- BaFeSi4O10 [P4/ncc]: B3LYP shear modulus of a randomly oriented polycrystal 30.0 GPa, tensile modulus (isotropic) 80.4 GPa, effective isotropic Poisson ratio 0.342, C11 176 GPa, C12 79.0 GPa, C13 52.4 GPa
- Ni3S2 [R32, no. 155]: LDA ΔEf -0.5 eV atom⁻¹; vs observed: formation enthalpy -216.3 kJ/mol (heazlewoodite, 298.15 K)
- tetragonal CsAuCl3 perovskite [I4/mmm]: r²SCAN atomic volume 31 Å³/atom; vs observed: volume 30.49 Å³/atom (diffraction)
- Ti3SiC2 [P63/mmc, no. 194]: OFR2 shear modulus of a randomly oriented polycrystal 144 GPa, tensile modulus (isotropic) 345 GPa, effective isotropic Poisson ratio 0.202, C11 377 GPa, C12 91.6 GPa, C13 108 GPa; vs observed: shear modulus 143.8 GPa, Young's modulus 310 GPa (ceramic), Poisson's ratio 0.2 (polycrystal)
- Mn5Si3-type Y5Si3: HSE06 ΔEf -0.8 eV atom⁻¹
- Mn3Sn [P63/mmc, no. 194]: r²SCANh spin moment of manganese 4.26 μB; vs observed: ordered moment 2.54 μB (single crystal, for Mn, single-crystal neutron diffraction at 300 K)
- URu2Si2 [I4/mmm, no. 139]: r²SCAN0 spin moment of uranium 2.46 μB; vs observed: ordered moment 0.03 μB (for U, low temperature ordered moment)
- MgFe2O4 [Imma]: vdW-DF3-opt2 (remark: without LO-TO splitting) maximum zone-center phonon frequency (no LO-TO splitting) 619 cm⁻¹